Experiment gives BeAl2O4 (Pnma) a shear modulus of 160 GPa (single crystal, aggregate average of measured single-crystal elastic constants), a Young's modulus of 446 GPa and a Poisson's ratio of 0.3. vdW-DF2 predicts that BeAl2O4 (Pnma) has an isotropic shear modulus of 140 GPa, an isotropic modulus of elasticity E of 341 GPa, a ν (polycrystalline) of 0.220, a C11 of 386 GPa, a C12 of 109 GPa and a C13 of 87.5 GPa.
Experimentally, LiBH4 (Pnma) has a formation enthalpy of -190.8 kJ/mol (298 K). MACE-MPA-0 (a learned potential that was trained on PBE), at its own relaxed structure and not DFT's predicts that o-lithium borohydride has a heat of formation of -0.34 eV/atom.
Experimentally, Co2MnSn (Fm-3m) has a formation enthalpy of -62.5 kJ/mol (give or take 0.029, at 298 K, by direct synthesis calorimetry). HSE06 predicts that Co2MnSn (Fm-3m) has a heat of formation of -0.15 eV/atom.
Experiment gives RbClO3 (R3m) a formation enthalpy of -93.8 kcal/mol, or -0.814 eV/atom (298 K). RPBE gives RbClO3 (R3m) (remark: it relaxed far from the starting structure) a heat of formation of -0.61 eV/atom.
Measurements on CaO (Fm-3m) find a refractive index of 1.837 (lime, cubic, at 589 nm). HSE06+D3 predicts that rock salt calcium oxide (remark: of the electrons alone, at long wavelengths) has an index of refraction (n) of 1.83 and a Δn of 0.000.
Experimentally, SnS2 (P-3m1) has a band gap of 2.48 eV (2H polytype, hexagonal layered, single crystal, 0 K, FTIR optical absorption). r2SCAN0 predicts that 2H-tin disulfide (P-3m1) has a calculated electronic band gap of 3.40 eV.
Measurements on BaO (Fm-3m) find a static permittivity of 34 (at 248 and 333 K, 600 MHz). LDA gives B1 barium oxide a static relative permittivity of 95.0.
In the lab, KOs2O6 (Fd-3m) shows a Debye temperature of 280 K (β-pyrochlore). LAK gives beta-pyrochlore KOs2O6 a longitudinal sound speed of 5.94 km/s, a shear-wave speed of 3.48 km/s and a Debye temperature (ΘD) of 470 K.
When Fe2O3 (R-3c) is measured, the volume is 10.06 Å³/atom (diffraction). LDA gives alpha-ferric oxide (R-3c) a mean atomic volume of 8.2 Å³/atom.
GGA-PBEsol gives Eu9MgB20O41S2 (P63/m) a magnetization M of 0.78 Bohr magnetons per atom.
Experiment gives CaTa4O11 (P6322) a band gap of 4.4 eV (powder). an optimally tuned hybrid with spin-orbit coupling predicts that calciotantite (CaTa4O11) (structure relaxed at the r²SCAN level) has a calculated electronic band gap of 5.55 eV.
r2SCAN0 gives BaAg2SnS4 (I222) a heat of formation of -1.01 eV/atom.